Simulation summary

Calculations on Ti$_{2}$NbN$_{3}$ [P$\bar{3}$m1] with DFT-PBEsol (remark: doubtful: it includes the strain energy of another functional's geometry) yield a formation enthalpy of -1.7 eV atom⁻¹. Calculations on PdCo$_{2}$ [P$\bar{3}$m1] with DFT-PBE yield a formation enthalpy of 0.1 eV atom⁻¹. Calculations on YCd$_{2}$InO$_{5}$ [P6$_{3}$/mmc] with DFT (LDA) (remark: doubtful: it includes the strain energy of another functional's geometry) yield a formation enthalpy of -2.1 eV atom⁻¹. Calculations on Sc$_{4}$YN$_{5}$ [I4/mmm] with DFT-r2SCAN yield a formation enthalpy of -2.1 eV atom⁻¹. Calculations on LaIr$_{5}$ [P6/mmm] with MACE-MPA-0 (machine-learned potential) yield a formation enthalpy of -0.3 eV atom⁻¹. With SevenNet-l3i5 (machine-learned potential), we obtain for Sr$_{3}$Nb$_{2}$SnO$_{9}$ [P4/mmm] a formation enthalpy of -2.6 eV atom⁻¹. Calculations on Sr$_{2}$ZrTiO$_{6}$ [P4/mmm] with DFT-PBEsol yield a formation enthalpy of -3.3 eV atom⁻¹. Calculations on Zr$_{2}$Zn [I4/mmm] with DFT (LDA) (remark: doubtful: it includes the strain energy of another functional's geometry) yield a formation enthalpy of -0.2 eV atom⁻¹. With DFT-r2SCAN, we obtain for tetragonal SrTiO$_{3}$ a formation enthalpy of -3.5 eV atom⁻¹. In the lab, SrTiO3 (Pm-3m) shows a formation enthalpy of -1672.4 kJ/mol (298 K). Calculations on WSn2ReS8 [P3m1] with rev-vdW-DF2 (remark: doubtful: it includes the strain energy of another functional's geometry) yield a formation enthalpy of -0.4 eV atom⁻¹. Calculations on K$_{3}$TaO$_{8}$ [I$\bar{4}$2m] with MACE-MPA-0 (machine-learned potential) yield a formation enthalpy of -1.6 eV atom⁻¹. Calculations on B2 RbI with SevenNet-l3i5 (machine-learned potential) yield a formation enthalpy of -1.6 eV atom⁻¹. In the lab, RbI (Fm-3m) shows a formation enthalpy of -330 kJ/mol (298 K, thermochemical table).